With DFT-HSE06, we obtain for ScAsO3 [R3m] an E_f of -2.44 eV atom⁻¹.
Calculations on Sr2TeS [R-3m] with DFT-HSE06 yield a calculated minimum direct energy gap of 3.10 eV.
Calculations on holmium stannate [Fd-3m] with DFT-HSE06 (remark: 4f levels left out) yield a calculated minimum direct energy gap of 4.53 eV and a calculated band gap in the presence of spin-orbit coupling of 4.52 eV.
With DFT-r2SCAN, we obtain for Ta3SiTe6 [Pnma] a volume of 27.2 Å³/atom.
Calculations on the Ti3GeC2(10-10) surface [P6_3/mmc] with the study of adsorption in HSE06 (starting from r2SCAN's structures) yield an E_ads(Cl) from HSE06 of -1.686 eV.
Calculations on NiPd4Al [Cmmm] with DFT-r2SCAN yield a modulus of rigidity (G) of 60 GPa and an elastic modulus of 163 GPa.
Calculations on the BaAg2BiSb(112) surface [P4/nmm] with RPBE (remark: relaxed again to a volume 8% larger than its try's) yield a RPBE-calculated hydrogen adsorption energy ΔE_H* of 0.26 eV, a RPBE-calculated sulfur adsorption energy ΔE_S* of -0.39 eV and a RPBE adsorption energy difference E_ads(H) − E_ads(S) of 0.66 eV.
Calculations on Bi24IrTe23Se24 [Cm] with r2SCAN+rVV10 yield a bulk elastic modulus of 30 GPa.
With DFT-r2SCAN, we obtain for CaAg5In [Pnma] a density of 8.02 g/cc, a ΔE vs. competing phases of 10 meV per atom, a cohesive energy of the solid of 2.88 eV atom⁻¹ and a DOS at EF of 0.33 per eV per atom.
With r2SCAN+rVV10, we obtain for Zr4GaC2 [P6_3/mmc] a volume of 17.0 Å³/atom.
Calculations on PmAgBi2 [P4/nmm] with r2SCAN+rVV10 yield an E_f of -0.62 eV atom⁻¹.
Calculations on TaSbO5 [C2/c] with DFT-r2SCAN yield a modulus of rigidity (G) of 114 GPa and an elastic modulus of 293 GPa.
With RPBE, we obtain for Li3Cd3Sn [P6_3/m] a DFT-RPBE adsorption energy of atomic oxygen minus that of OH of 0.45 eV.
Calculations on ZrAgIn [P-6m2] with DFT-r2SCAN yield a density of 8.42 g/cc, a ΔE vs. competing phases of 42 meV per atom, a cohesive energy of the solid of 3.90 eV atom⁻¹ and a DOS at EF of 0.29 per eV per atom.
With DFT-r2SCAN, we obtain for Ca4GaNbO8 [P2_1/c] a volume of 13.4 Å³/atom. As measured, Ca4GaNbO8 (P21/c) has a volume of 13.39 Å³/atom (298 K, diffraction).
With DFT-HSE06, we obtain for HgInPSe [Pmn2_1] a calculated bandgap energy of 0.72 eV.
With DFT-r2SCAN, we obtain for Mg4NiCu [P6_222] an E_f of -0.11 eV atom⁻¹.
Calculations on TaNbO4 [C2/m] with QSGW yield a QSGW direct band gap of 1.77 eV.
Calculations on a V_Cu⁰ center in AgCuHgSiS4 [I-4] (copper-rich environment) with DFT-r2SCAN yield a formation enthalpy of 0.67 eV.
With DFT-r2SCAN, we obtain for the (102) surface of BaMgTe2 [Pnma] a surface energy per unit area of 0.45 J m-2.
With DFT-PBEsol, we obtain for BiScO4 [P2/c] a volume of 12.6 Å³/atom.
Calculations on Ba7W16O48Te [P1] with r2SCAN+U yield a magnetization M of 0.00 μ_B/atom.
Calculations on Er2C2Te [C2/c] with r2SCAN+rVV10 yield a volume of 19.2 Å³/atom.
Calculations on the La3Ta2N6(102) surface [I4/mmm] with DFT-r2SCAN yield a surface energy per unit area of 1.45 J m-2.